First-principles data

AgNi2AlO4 (space group I-42m, no. 121), +2.4% biaxial strain in the (110) plane
functional: DFT-HSE06
largest spin moment on one atom: 1.739 μB
energy relative to the unstrained cell: -124.7 meV/atom
mean in-plane stress, positive in tension: 0.213 GPa

Mn3Si (space group Pm-3n, no. 223)
functional: TM
calculated band gap: 0.00 eV
expt.: Mn3Si (Fm-3m): band gap 0 eV (a metal, no gap)

Ca3In2Al (space group Cmmm, no. 65), on the lattice of Ca3In2Sn
functional: DFT-PBEsol
density of states within about 0.2 eV of the Fermi level: 0.455 states/eV per atom
Drude plasma energy (mean over directions): 5.892 eV
resistivity times mean free path, ρλ (mean over directions): 12.65 10⁻¹⁶ Ω m²

GaAl3N2P2 (space group Pm, no. 6), +4.5% uniaxial strain along [001], other dimensions held
functional: DFT-PBEsol
energy relative to the unstrained cell: 18.36 meV/atom
uniaxial stress, positive in tension: 8.767 GPa

KSrCO3F (space group P-6m2, no. 187), -2% biaxial strain in the (0001) plane
functional: DFT-r2SCAN
energy relative to the unstrained cell: 6.303 meV/atom
mean in-plane stress, positive in tension: -2.904 GPa

TiCuAl2 (space group P4/mmm), on the lattice of ScCuAl2
functional: DFT (LDA)
lowest optical phonon at the zone centre (negative if imaginary): 118.0 cm⁻¹

H3SBr (space group R3m), +1.5% uniaxial strain along [1-100]
functional: PET-OMat-S+D3(BJ) (machine-learned potential)
remark: without LO-TO splitting
highest zone-center phonon frequency: 2099 cm⁻¹

NbTa5 (space group Cmmm, no. 65)
functional: DFT (LDA)
density of states within about 0.4 eV of the Fermi level: 1.377 states/eV per atom

Sn3Se4 (space group C2/m, no. 12)
functional: DFT-PBEsol
elastic Debye temperature: 170.7 K

Au4Pb4BiSb3 (space group P-43m, no. 215)
functional: DFT-PBEsol
highest zone-centre vibration of the computed cell: 116.9 cm⁻¹
energy of mixing from AuPbSb and AuPbBi in the F-43m structure: 0.692 meV/atom

Na3SbS2Se2 (space group Fmm2, no. 42)
functional: DFT-HSE06
lowest optical phonon at the zone centre (negative if imaginary): 40.02 cm⁻¹

orthorhombic CaGeO3 perovskite, +1% uniaxial strain along [001], other dimensions held
functional: DFT-r2SCAN
static dielectric constant: 19.1
expt.: CaGeO3 (perovskite, Pnma): static permittivity 25 (approximate, decompressed high-pressure phase, infrared reflectivity)

TaCoRh (space group C2/m, no. 12), -1% biaxial strain in the (001) plane
functional: DFT-HSE06
calculated band gap: 0.00 eV

CsNdO2 (space group R-3m, no. 166), at 4 GPa
functional: r²SCAN+SOC
net magnetic moment: 0.75 μB per atom

Ti2InAlC (space group P4/mmm, no. 123)
functional: PET-OMAD-S (machine-learned potential)
shear modulus (Hill average): 73.96 GPa
Young's modulus (Hill average): 188.7 GPa
elastic constant C11: 288.3 GPa
elastic constant C12: 65.40 GPa
elastic constant C13: 79.68 GPa
elastic constant C33: 237.2 GPa

Hf2PdIr (space group Fm-3m, no. 225), on the lattice of Hf2MnIr
functional: DFT-r2SCAN
density of states within about 0.2 eV of the Fermi level: 0.685 states/eV per atom

monoclinic AlNbO4 (space group C2/m), +3% uniaxial strain along [010], other dimensions held
functional: rev-vdW-DF2
calculated band gap: 3.49 eV

SrMgAl3 (space group I-4m2, no. 119)
functional: HSE12
bulk modulus: 52 GPa

ZrW2SSe5 (space group P3m1, no. 156)
functional: rVV10
lowest optical phonon at the zone centre (negative if imaginary): 20.59 cm⁻¹

SiS2 (space group Ibam, no. 72), at 6 GPa
functional: r²SCAN+D3(BJ)
volume: 19.6 Å³ per atom
expt.: SiS2 (I-42d) at ambient pressure: volume 21.34 Å³/atom (diffraction)

NaGeAs (space group R3m, no. 160)
functional: PET-OMat-S (machine-learned potential)
formation energy: -0.29 eV per atom

normal spinel Zn2SnO4
functional: DFT-HSE06
calculated smallest direct gap: 2.380 eV

Pt3Si (space group I4/mcm, no. 140)
functional: PET-OMAD-S (machine-learned potential)
highest zone-centre vibration of the computed cell: 398.9 cm⁻¹

Ti2Hf2CN3 (space group Imm2, no. 44), on the lattice of Ti2Nb2CN3
functional: rSCAN
calculated band gap: 0.00 eV